InPd₂Mg₃ (110) [P4/mmm], film thickness 8.7 Å | DFT (PBEsol) | density of states within about 0.2 eV of the Fermi level 0.478 states/eV per atom
D019 Fe3Ge [P63/mmc], (10-10) surface, 8.8 Å film | DFT (PBEsol) | density of states within about 0.2 eV of the Fermi level 0.837 states/eV per atom | spin polarisation near the Fermi level 10.80 % | largest spin moment on one atom 2.364 μB
MoZr₂Ge₂ (100) [P4/mbm], film thickness 10.2 Å | r²SCAN+SOC | density of states within about 0.2 eV of the Fermi level 0.790 states/eV per atom
Sn₄Cu₂Sr₃ (110) [C2/m], film thickness 8.5 Å | vdW-DF-cx | density of states within about 0.2 eV of the Fermi level 0.663 states/eV per atom
GaPd₂Sc₂ (100) [Immm], film thickness 6.4 Å | r2SCAN meta-GGA | density of states within about 0.2 eV of the Fermi level 0.757 states/eV per atom
V [Im-3m], (111) surface, 12.0 Å film | r2SCAN meta-GGA | density of states within about 0.2 eV of the Fermi level 1.597 states/eV per atom
CoIr₂Ti₄ [R-3m] | r2SCAN meta-GGA | density of states within about 0.2 eV of the Fermi level 0.674 states/eV per atom | spin polarisation near the Fermi level 31.76 % | largest spin moment on one atom 1.461 μB
In₄AgY₅ (110) [P4/mmm], film thickness 10.0 Å | r²SCAN+SOC | density of states within about 0.2 eV of the Fermi level 0.690 states/eV per atom
SnZr₃ (001) [Cmcm], film thickness 5.1 Å | HSE06 hybrid DFT | density of states within about 0.2 eV of the Fermi level 0.788 states/eV per atom
VTi₂Ge₂ [P4/mbm] | rev-vdW-DF2 | density of states within about 0.2 eV of the Fermi level 0.597 states/eV per atom
Cu₅Pt₆Sb (001) [Immm], film thickness 17.8 Å | HSE03 | density of states within about 0.2 eV of the Fermi level 0.343 states/eV per atom
Sc6PtSe2 [P-62m], (10-10) surface, 19.4 Å film | r2SCAN meta-GGA | density of states within about 0.2 eV of the Fermi level 1.022 states/eV per atom
Mg4Pt2PdAu [R-3m], (10-10) surface, 6.5 Å film | r²SCAN+SOC | density of states within about 0.2 eV of the Fermi level 0.321 states/eV per atom
TiTaSn [I4/mmm], (001) surface, 7.3 Å film | rVV10 | density of states within about 0.2 eV of the Fermi level 0.763 states/eV per atom
Al₂Zn₂Ca (100) [I4/mmm], film thickness 6.1 Å | DFT (PBEsol) | density of states within about 0.2 eV of the Fermi level 0.591 states/eV per atom
GaIrYLa, (010)-oriented film, around 10 Å in thickness, indices relative to the ordered structure's axes | HSE06 hybrid DFT | density of states within about 0.2 eV of the Fermi level 0.569 states/eV per atom
CoZr₃Si₂ (100) [Pnma], film thickness 10.5 Å | GAM | density of states within about 0.2 eV of the Fermi level 0.713 states/eV per atom
Ti₄SiC₂Sb (11-20) [P-6m2], film thickness 4.7 Å | r2SCAN meta-GGA | density of states within about 0.2 eV of the Fermi level 0.561 states/eV per atom
Bi₃Ni (010) [Pnma], film thickness 8.2 Å | DFT-LDA | density of states within about 0.2 eV of the Fermi level 0.445 states/eV per atom
Zn₂Cu₄Y₃ (110) [C2/m], film thickness 15.5 Å | HSE06 hybrid DFT | density of states within about 0.2 eV of the Fermi level 0.632 states/eV per atom
AlRuZr₄C₂ (11-20) [P-6m2], film thickness 8.1 Å | r2SCAN meta-GGA | density of states within about 0.2 eV of the Fermi level 0.605 states/eV per atom
AgCa₂ (10-10) [P-62m], film thickness 14.1 Å | DFT (PBEsol) (remark: doubtful) | density of states within about 0.2 eV of the Fermi level 0.831 states/eV per atom
Pd₂NpGe₂ [I4/mmm] | r2SCAN meta-GGA | density of states within about 0.2 eV of the Fermi level 0.679 states/eV per atom | spin polarisation near the Fermi level 7.70 % | largest spin moment on one atom 3.830 μB
SnPd (11-20) [P6₃/mmc], film thickness 6.1 Å | HSE06 hybrid DFT | density of states within about 0.2 eV of the Fermi level 0.394 states/eV per atom
AlB2P2As, (100) film, about 9 Å thick (on the ordered crystal's own axes), with N for the outermost As | DFT (PBEsol) | density of states within about 0.2 eV of the Fermi level 0.143 states/eV per atom
MnCaSb₂ (100) [P4/nmm], film thickness 6.4 Å | PBEsol+SOC (remark: not the ground state) | density of states within about 0.2 eV of the Fermi level 0.559 states/eV per atom | largest spin moment on one atom 2.387 μB | largest orbital moment on one atom, in size 0.031 μB
α-WB (100) [I4₁/amd], film thickness 7.8 Å | HSEsol | density of states within about 0.2 eV of the Fermi level 0.438 states/eV per atom
Ga₂Rh₂Y, (100)-oriented film, around 8 Å in thickness, indices relative to the ordered structure's axes | OFR2 | density of states within about 0.2 eV of the Fermi level 0.484 states/eV per atom
La2ScAg [P4mm], (110) surface, 15.1 Å film | DFT (PBEsol) | density of states within about 0.2 eV of the Fermi level 1.315 states/eV per atom
Sr2Cu2CoO2S2 [I4/mmm] | DFT-LDA | density of states within about 0.2 eV of the Fermi level 0.416 states/eV per atom | spin polarisation near the Fermi level -68.97 % | largest spin moment on one atom 1.496 μB; vs experiment: ordered moment = 3.81 μB (for Co, powder neutron diffraction)
Mo₃V₃Sb₂ (10-10) [R32], film thickness 10.1 Å | r²SCAN+SOC | density of states within about 0.2 eV of the Fermi level 0.782 states/eV per atom
Zn₂PtTa (110) [P4mm], film thickness 8.0 Å | vdW-DF3-opt1 | density of states within about 0.2 eV of the Fermi level 0.538 states/eV per atom